Calculated properties

rhombohedral double perovskite TaBiBa$_{2}$O$_{6}$, external pressure of 2 GPa by GW (G0W0 from PBEsol) -> calculated band gap E$_{g}$ 3.51 eV [measured: TaBiBa2O6 (R-3): band gap = 3.2 eV (film, 40 nm, optical absorption)]
Sc6IrCo5 (Cmmm) by HSE12s -> calculated band gap E$_{g}$ 0.00 eV
Ta2MoO8 (Cmm2) by GGA-PBEsol -> calculated band gap E$_{g}$ 1.26 eV
LaVO3 (Imma), lattice parameters set to LaCrO3 values by PBEsol+DMFT -> calculated band gap E$_{g}$ 0.00 eV [measured: unstrained LaVO3 (Pnma): optical gap = 1.0 eV (indirect absorption edge, approximate)]
hexagonal Hf$_{2}$CBi (P6$_{3}$/mmc) by GGA-PBEsol -> calculated band gap E$_{g}$ 0.00 eV
monoclinic Ga$_{2}$Cu$_{2}$La$_{3}$ (C2/m) by optPBE-vdW -> calculated band gap E$_{g}$ 0.00 eV
rhombohedral ordered In$_{0.375}$Ga$_{0.625}$As (R3m), external pressure of 4 GPa by r²SCAN -> calculated band gap E$_{g}$ 0.47 eV
hexagonal zirconium disulphide (P6$_{3}$mc), under biaxial strain of +1% in the (0001) plane, other dimensions fixed by HSE06+D3 -> calculated band gap E$_{g}$ 1.99 eV [measured: unstrained ZrS2 (phase not stated): band gap = 1.68 eV (single crystal, 298 K, indirect, E perpendicular to c, optical transmission)]
Fe3Pd4Si (I4/mmm) by HISS (remark: not the ground state) -> calculated band gap E$_{g}$ 0.00 eV
tetragonal Hg$_{2}$Mg$_{2}$Sr (I4/mmm), +1.6% biaxial strain parallel to (100) by HISS -> calculated band gap E$_{g}$ 0.00 eV
tetragonal indium(II) telluride, -1.6% biaxial strain parallel to (100) by HSE -> calculated band gap E$_{g}$ 0.24 eV [measured: unstrained InTe (I4/mcm): band gap = 0.22 eV (polycrystal, optical absorption)]
orthorhombic Ga$_{4}$BPAs$_{4}$ (Imm2), under biaxial strain of +2% in the (100) plane, other dimensions fixed by HSE -> calculated band gap E$_{g}$ 1.03 eV
monoclinic C$_{6}$Cl$_{2}$N$_{2}$S$_{4}$ (P2$_{1}$/c), external pressure of 6 GPa by HISS -> calculated band gap E$_{g}$ 0.95 eV
orthorhombic Al$_{2}$BAs$_{3}$ (Imm2), +1.5% shear, axes [001] and [100] by HSE -> calculated band gap E$_{g}$ 1.41 eV
C4I4S3 (P-1) by DD-RSH-CAM -> calculated band gap E$_{g}$ 1.88 eV
orthorhombic CH$_{4}$N$_{2}$Se (P2$_{1}$2$_{1}$2), external pressure of 3 GPa by DD-r²SCANH -> calculated band gap E$_{g}$ 4.40 eV
Nb15In (Pm-3m) by vdW-DF2 -> calculated band gap E$_{g}$ 0.00 eV
rhombohedral NiPt$_{2}$Si$_{3}$ (R3m), under biaxial strain of -3% in the (11-20) plane, other dimensions fixed by HISS -> calculated band gap E$_{g}$ 0.00 eV
pyrite-type GeN$_{2}$, uniaxially strained by -3% along [111] by evGW@r²SCAN -> calculated band gap E$_{g}$ 4.59 eV
C14H24N2NiO15P4 (C2/c) by mBEEF -> calculated band gap E$_{g}$ 3.14 eV
tetragonal germanium(IV) selenide (I-42d), +2.4% biaxial strain parallel to (001) by rVV10 (remark: doubtful: it relaxed to a cell whose proportions differ from the given one's by over 8%) -> calculated band gap E$_{g}$ 1.09 eV [measured: unstrained GeSe2 (amorphous): optical gap = 2.2 eV (optical absorption)]
monoclinic Al$_{2}$W$_{3}$Mo$_{2}$Ta (C2), -1.5% biaxial strain parallel to (001) by r²SCAN+rVV10 -> calculated band gap E$_{g}$ 0.00 eV
monoclinic AlIn$_{2}$P$_{2}$As (Cm), lattice parameters set to In$_{2}$GaP$_{2}$As values by r²SCAN -> calculated band gap E$_{g}$ 1.38 eV
orthorhombic Sn$_{3}$Pb$_{4}$S$_{7}$ (Imm2), -4.5% strain along [100], no Poisson relaxation by vdW-DF3-opt2 -> calculated band gap E$_{g}$ 0.00 eV
monoclinic ordered Ge$_{6.5}$Si$_{0.5}$C (Cm), uniaxially strained by -1% along [001] by HSE -> calculated band gap E$_{g}$ 0.00 eV
monoclinic PbZn$_{2}$Ba$_{2}$ (C2/c) by r²SCAN+SOC -> calculated band gap E$_{g}$ 0.00 eV
trigonal Si$_{9}$C$_{7}$ (P3m1) by LDA -> calculated band gap E$_{g}$ 0.00 eV
monoclinic C$_{6}$Cl$_{4}$O$_{2}$ (P2$_{1}$/c), -1.5% biaxial strain parallel to (001) by GW (G0W0 from r²SCAN) -> calculated band gap E$_{g}$ 4.12 eV
monoclinic Zn$_{2}$Ni$_{4}$Sc$_{3}$ (C2/m) by HSE -> calculated band gap E$_{g}$ 0.00 eV
orthorhombic ordered Hf$_{0.25}$Ti$_{0.75}$O$_{2}$ (Immm) by PBEsol+U -> calculated band gap E$_{g}$ 2.47 eV
V6MnCo (Cmmm), +1.5% biaxial strain in the (010) plane by HSE -> calculated band gap E$_{g}$ 0.00 eV
rhombohedral ordered Ba$_{0.5}$Ca$_{0.5}$Zn (R3m) by HISS -> calculated band gap E$_{g}$ 0.00 eV